Calculated properties

- carbon (C) [#227], 12 GPa: HSE06@PBE calculated direct band gap 7.007 eV; vs experiment: C (diamond, Fd-3m) at ambient pressure: smallest direct gap = 7.3 eV
- InGaSbAs [Pmm2]: PET-MAD-S 1.6 (machine-learned potential) incompressibility 51 GPa
- CuCo [#187]: DFT (PBE) incompressibility 167 GPa
- ScBi<sub>3</sub>O<sub>6</sub> [#164]: DFT (PBE) formation energy from the elements -1.59 eV per atom
- ordered K<sub>0.5</sub>Na<sub>0.5</sub>HS [#6]: DFT (PBE) volume per atom 21.7 Å3/atom
- Sb2WO6 [Aea2], +4.5% biaxial strain in the (010) plane, other dimensions held: HSE06@PBE calculated VBM–CBM gap 3.17 eV; vs experiment: Sb2WO6 (P-1): band gap = 2.42 eV (nanostructure, UV-vis absorption edge of a suspension)
- lonsdaleite silicon, +2.4% axial strain in the [0001] direction: r2SCAN meta-GGA hole conductivity effective mass (directional harmonic mean) 0.262 mₑ, energy difference ΔE with respect to the unstrained lattice 7.623 meV atom⁻¹, uniaxial stress (+ tensile, − compressive) 5.003 GPa; vs experiment: unstrained Si (Fd-3m): hole mass = 0.5 m_e (single effective mass)
- Sb2S3 [R-3m], +0.5% biaxial strain in the (0001) plane: PBE+D3(BJ) strain perpendicular to the (0001) plane -0.523 %
- V<sub>3</sub>B<sub>4</sub> [#71], ε<sub>biax</sub> = -0.8% in the (001) plane: optB88-vdW average DOS within approximately ±0.2 eV of the Fermi level 0.420 states/eV per atom, energy difference ΔE with respect to the unstrained lattice 2.332 meV atom⁻¹, direction-averaged in-plane stress σ<sub>ip</sub> (positive for tension) -5.349 GPa
- Ge3Si5 [P3m1]: DFT-LDA lowest zone-centre optic mode frequency (negative when imaginary) 61.59 cm^-1
- TiTaCu<sub>6</sub> [#25], shear strain of +3.6% between the [100] and [001] directions: PET-MAD-S 1.6 (machine-learned potential) energy difference ΔE with respect to the unstrained lattice 2.029 meV atom⁻¹, σ<sub>shear</sub> 1.416 GPa
- TaSnTe4, sheet: r2SCAN meta-GGA lowest zone-centre optic mode frequency (negative when imaginary) -35.52 cm^-1
- Na<sub>2</sub>NiO<sub>2</sub> [#36]: AM05 formation energy from the elements -1.19 eV per atom
- Sr<sub>2</sub>HfMnO<sub>6</sub> [#123]: DFT (PBEsol) (remark: not the ground state) density 6.756 g/cm³, average distance from each atom to its closest neighbor 2.087 angstrom, cell length a 3.990 angstrom, c-axis lattice parameter 7.792 angstrom, average of the 6 shortest interatomic distances from the Mn site 1.941 angstrom
- germanium monoselenide (GeSe), nanosheet: HSE06 hybrid DFT IP 4.77 eV
- Ba<sub>3</sub>HfZr<sub>2</sub>O<sub>9</sub> [#123]: DFT (PBEsol) (remark: doubtful) hole conductivity effective mass (directional harmonic mean) 1.212 mₑ
- BaFe<sub>2</sub>HfO<sub>6</sub> [#146], +2% (10-10) biaxial strain, out-of-plane dimension fixed: SevenNet-l3i5 (machine-learned potential) energy difference ΔE with respect to the unstrained lattice 7.069 meV atom⁻¹, direction-averaged in-plane stress σ<sub>ip</sub> (positive for tension) 3.941 GPa
- Ge5Sn [I-4m2], +0.75% uniaxial strain along [001]: CHGNet 0.3.0 (machine-learned potential) (remark: doubtful: it relaxed to a cell whose proportions differ from the given one's by over 8%) energy difference ΔE with respect to the unstrained lattice 0.016 meV atom⁻¹, uniaxial stress (+ tensile, − compressive) 0.099 GPa
- cubic HfO2 [Fm-3m]: rSCAN (remark: doubtful: it includes the strain energy of another functional's geometry) energy relative to the P21/c phase 81.12 meV atom⁻¹
- ordered Cd<sub>0.5</sub>Zn<sub>0.5</sub>Se [#156], shear strain of +4.5% between the [1-100] and [0001] directions: PBE+D3 calculated VBM–CBM gap 0.73 eV; vs experiment: unstrained Cd0.5Zn0.5Se (alloy, F-43m): band gap = 2.1 eV (experimental value quoted from Adachi's 2009 compilation)
- CoNiSi<sub>4</sub> [#123]: GFN1-xTB (tight binding) volume per atom 14.2 Å3/atom
- SnSi4C5 [P3m1], -0.75% biaxial strain in the (0001) plane: DFT (PBEsol) energy difference ΔE with respect to the unstrained lattice 2.133 meV atom⁻¹, direction-averaged in-plane stress σ<sub>ip</sub> (positive for tension) -3.938 GPa
- ordered Zr<sub>0.5</sub>Ti<sub>0.5</sub>O<sub>2</sub> [#31], ε<sub>biax</sub> = -1% in the (001) plane: DFT (PBE) hole conductivity effective mass (directional harmonic mean) 2.259 mₑ, energy difference ΔE with respect to the unstrained lattice 2.260 meV atom⁻¹, direction-averaged in-plane stress σ<sub>ip</sub> (positive for tension) -2.860 GPa
- ordered Cd<sub>0.5</sub>Zn<sub>0.5</sub>Te<sub>0.875</sub>Se<sub>0.125</sub> [#156]: PET-OMat-S (machine-learned potential) (remark: without LO-TO splitting) highest-frequency Γ mode without LO–TO splitting 179 cm^-1